Calculated properties

[LDA] L12 AgPt3: volume = 14.9 Å³/atom; vs experiment: volume = 14.83 Å³/atom (diffraction)
[PET-OMAD-S (machine-learned potential)] ordered Sc0.25In0.75N [P3m1, No. 156]: volume = 15.1 Å³/atom
[GGA-PBEsol] TiSiO4 [Cmmm]: volume = 9.1 Å³/atom
[GFN1-xTB (tight binding)] BN [P6_3/mmc, No. 194]: volume = 5.6 Å³/atom; vs experiment: BN (F-43m): volume = 5.91 Å³/atom (diffraction)
[PET-OMAD-S (machine-learned potential)] ordered Cd0.5Hg0.5Se [R3m, No. 160]: volume = 28.5 Å³/atom
[r²SCAN] cubic BAs [F-43m, No. 216], under 2.5 GPa: volume = 13.5 Å³/atom; vs experiment: BAs (F-43m) at ambient pressure: volume = 13.63 Å³/atom (diffraction)
[GGA-PBEsol] ordered AlAs0.5Sb0.5 [P-4m2, No. 115]: volume = 25.9 Å³/atom
[GGA-PBE] rock salt SrS [Fm-3m, No. 225]: volume = 27.9 Å³/atom; vs experiment: volume = 27.14 Å³/atom (diffraction)
[PBE+rVV10L] InP3 [R-3m, No. 166]: volume = 20.3 Å³/atom; vs experiment: volume = 19.79 Å³/atom (diffraction)
[GGA-PBEsol] rock-salt TiC [Fm-3m], at 3 GPa: volume = 9.8 Å³/atom; vs experiment: TiC (Fm-3m) at ambient pressure: volume = 10.13 Å³/atom (diffraction)
[GGA-PBEsol] kotulskite (PdTe) [P63/mmc]: volume = 21.0 Å³/atom; vs experiment: volume = 21.17 Å³/atom (diffraction)
[GGA-PBEsol] zinc blende CdTe, (001)-plane biaxial strain: +1%: volume = 34.4 Å³/atom; vs experiment: unstrained CdTe (F-43m): volume = 34.01 Å³/atom (diffraction)